Computed values

Crystal & Space group & System & measured & Method & Remark & Result \\
\hline
CoCu2Al2 & R3m & In substituting for Al (next to 9 Al and 3 Co), 1 in 14 & - & r²SCAN & - & cell parameter a 2.706 Å; c 31.02 Å; average distance from the impurity site to the 12 nearest atoms 2.757 Å; relative change in volume per atom 2.077 % \\
UPdSb2 & P4/nmm & - & - & GGA-PBEsol & - & cell parameter a 4.304 Å; c 9.434 Å \\
hexagonal SrPtGa & P-6m2, #187 & Cd incorporated on the Ga sublattice (Cd_Ga), 1 in 8 & - & r²SCAN & - & cell parameter a 4.375 Å; c 4.408 Å; average distance from the impurity site to the 3 nearest atoms 2.708 Å; relative change in volume per atom 0.347 % \\
tetragonal Ba4ZnIn2 & I4/mmm, #139 & Pb incorporated on the In sublattice (Pb_In), 1 in 8 & - & r²SCAN & - & cell parameter a 8.485 Å; c 8.258 Å; average distance from the impurity site to the 8 nearest atoms 3.637 Å; relative change in volume per atom 0.271 % \\
Cu3V2O8 & P21/c & Mn substituting for Cu (site 1 of 2), 1 in 6 & - & r²SCAN & not the ground state & cell parameter a 6.309 Å; length of lattice vector b 7.998 Å; c 6.239 Å; average distance from the impurity site to the 4 nearest atoms 1.902 Å; relative change in volume per atom -1.365 % \\
monoclinic Ca2La2Ru & P2/m, #10 & Ir incorporated on the Ru sublattice (Ir_Ru), 1 in 6 & - & r²SCAN & - & cell parameter a 5.503 Å; length of lattice vector b 5.478 Å; c 5.963 Å; average distance from the impurity site to the 6 nearest atoms 2.848 Å; relative change in volume per atom 0.851 % \\
orthorhombic TaPt2Ni & F222, #22 & - & - & r²SCAN & - & cell parameter a 5.418 Å; length of lattice vector b 5.419 Å; c 7.913 Å; ρ 18.01 g/cm3; avg. NN distance rNN 2.709 Å; average distance from Ta to its 12 nearest neighbors 2.739 Å \\
AgCl & - & slab model of the (001) surface, about 8 Å thick & - & GGA-PBEsol & - & cell parameter a 3.850 Å; avg. NN distance rNN 2.698 Å; vertical distance between the top and bottom atoms 5.591 Å \\
monoclinic Sr2GeO4 & P21/c, #14 & S incorporated on the O sublattice (S_O) (site 1 of 4), 1 in 16 & - & HSE & - & cell parameter a 6.040 Å; length of lattice vector b 7.294 Å; c 11.51 Å; average nearest-neighbor distance at the doped site 2.157 Å; relative change in volume per atom 4.912 % \\
MgAu2Ga & P63/mmc & - & a = 4.402, c = 8.54 Å (297 K, X-ray diffraction) & r²SCAN & - & cell parameter a 4.379 Å; c 8.698 Å; ρ 11.22 g/cm3; avg. NN distance rNN 2.707 Å; minimum nearest-neighbour distance 2.647 Å \\
cinnabar CdTe & P3121, #152 & Sc incorporated on the Cd sublattice (Sc_Cd), 1 in 12 & - & GGA-PBEsol & - & cell parameter a 4.514 Å; c 10.40 Å; average distance from the impurity site to the 4 nearest atoms 2.828 Å; relative change in volume per atom 0.591 % \\
monoclinic ZnSe & Cm, #8 & Cu incorporated on the Zn sublattice (Cu_Zn) (site 3 of 6), 1 in 18 & - & r²SCAN & - & cell parameter a 6.920 Å; length of lattice vector b 3.996 Å; c 19.75 Å; average distance from the impurity site to the 4 nearest atoms 2.404 Å; relative change in volume per atom -0.628 % \\
orthorhombic Ti3Pt2PdZn2Al & Amm2, #38 & Mn incorporated on the Ti sublattice (Mn_Ti) (site 1 of 2), 16.7% Mn & - & r²SCAN & doubtful: the cells may be in different spin or electronic states, so their differences needn't come from the stated change & cell parameter a 2.852 Å; length of lattice vector b 12.82 Å; c 7.407 Å; average distance from the impurity site to the 13 nearest atoms 2.820 Å; relative change in volume per atom 0.310 % \\
TiMo3Se8 & P-6m2 & - & - & r2SCAN+D3(BJ) & - & cell parameter a 3.341 Å; c 25.84 Å \\
orthorhombic GeSi11 & C222, #21 & C incorporated on the Ge sublattice (C_Ge), 1 in 4 & - & r²SCAN & - & cell parameter a 5.407 Å; length of lattice vector b 16.22 Å; c 5.409 Å; average distance from the impurity site to the 4 nearest atoms 1.999 Å; relative change in volume per atom -2.842 % \\
L12-ordered CrPt3 & - & Ca incorporated on the Cr sublattice (Ca_Cr), 1 in 8 & - & r²SCAN & - & cell parameter a 3.918 Å; average distance from the impurity site to the 12 nearest atoms 2.834 Å; relative change in volume per atom 1.832 % \\
tetragonal Ta2Si & I4/mcm, #140 & Li incorporated on the Ta sublattice (Li_Ta), 1 in 16 & - & r²SCAN & - & cell parameter a 6.165 Å; c 5.029 Å; average distance from the impurity site to the 15 nearest atoms 3.002 Å; relative change in volume per atom -0.512 % \\
TiVO4 & C2/m & - & - & HSE & - & cell parameter a 12.15 Å; length of lattice vector b 3.722 Å; c 6.426 Å; ρ 3.889 g/cm3; avg. NN distance rNN 1.806 Å; conventional unit cell angle β 106.9 deg \\
cubic Ra2VNbO6 & Fm-3m, #225 & - & - & GGA-PBEsol & not the ground state & cell parameter a 8.105 Å \\
tetragonal Ba2Pt4NiGe3 & P-4m2, #115 & - & - & r²SCAN & - & cell parameter a 4.448 Å; c 10.27 Å \\
Ta2Nb3V2N7 & P3m1 & - & - & r²SCAN & - & cell parameter a 2.900 Å; c 19.69 Å \\
tetragonal ordered Ga0.4Al0.6N & I4/mmm, #139 & Mg incorporated on the Al sublattice (Mg_Al) (site 1 of 2), 1 in 15 & - & r²SCAN & - & cell parameter a 2.918 Å; c 20.63 Å; average distance from the impurity site to the 6 nearest atoms 2.139 Å; relative change in volume per atom 0.752 % \\
triclinic Ag4Al7 & P1, #1 & Mg incorporated on the Ag sublattice (Mg_Ag) (site 2 of 4), 1 in 12 & - & r²SCAN & - & cell parameter a 4.003 Å; length of lattice vector b 6.453 Å; c 7.515 Å; average distance from the impurity site to the 12 nearest atoms 2.881 Å; relative change in volume per atom 0.583 % \\
TiCuAl6 & P4/mmm & - & - & r²SCAN & - & cell parameter a 3.899 Å; c 7.954 Å \\
ZrTiCoPd & - & slab model of the (110) surface, about 8 Å thick (on the ordered crystal's own axes) & - & GGA-PBEsol & - & cell parameter a 4.171 Å; length of lattice vector b 6.974 Å; avg. NN distance rNN 2.505 Å; vertical distance between the top and bottom atoms 6.406 Å \\
Mg6Rh2Pd & P-3m1 & Zn substituting for Mg (next to 3 Mg, 1 Pd and 3 Rh), 1 in 24 & - & r²SCAN & - & cell parameter a 4.512 Å; c 8.459 Å; average distance from the impurity site to the 7 nearest atoms 2.643 Å; relative change in volume per atom -0.858 % \\
triclinic Ni3Si4 & P-1, #2 & - & - & r²SCAN & - & cell parameter a 3.611 Å; length of lattice vector b 4.638 Å; c 5.683 Å \\
NbAu2 & P6/mmm & Mo substituting for Nb, 1 in 9 & - & r²SCAN & - & cell parameter a 4.657 Å; c 2.740 Å; average distance from the impurity site to the 14 nearest atoms 2.967 Å; relative change in volume per atom -0.292 % \\
trigonal Ga6SbAs5 & P31m, #157 & Cd incorporated on the Ga sublattice (Cd_Ga) (site 2 of 3), 1 in 18 & - & r²SCAN & - & cell parameter a 7.033 Å; c 6.702 Å; average distance from the impurity site to the 4 nearest atoms 2.603 Å; relative change in volume per atom 1.034 % \\
rhombohedral Co3PtPd & R3m, #160 & - & - & GGA-PBEsol & - & cell parameter a 2.628 Å; c 31.33 Å; ρ 12.72 g/cm3; avg. NN distance rNN 2.526 Å; minimum nearest-neighbour distance 2.401 Å \\
triclinic Hg2Zn4S3Se3 & P1, #1 & Bi incorporated on the S sublattice (Bi_S) (site 2 of 3), 1 in 6 & - & r²SCAN & - & cell parameter a 3.944 Å; length of lattice vector b 6.719 Å; c 10.98 Å; average distance from the impurity site to the 4 nearest atoms 2.712 Å; relative change in volume per atom 3.348 % \\
monoclinic Ti3Si5C8 & Pm, #6 & Ge incorporated on the C sublattice (Ge_C) (site 3 of 8), 1 in 16 & - & r²SCAN & - & cell parameter a 5.544 Å; length of lattice vector b 3.196 Å; c 10.68 Å; average distance from the impurity site to the 4 nearest atoms 2.291 Å; relative change in volume per atom 4.093 % \\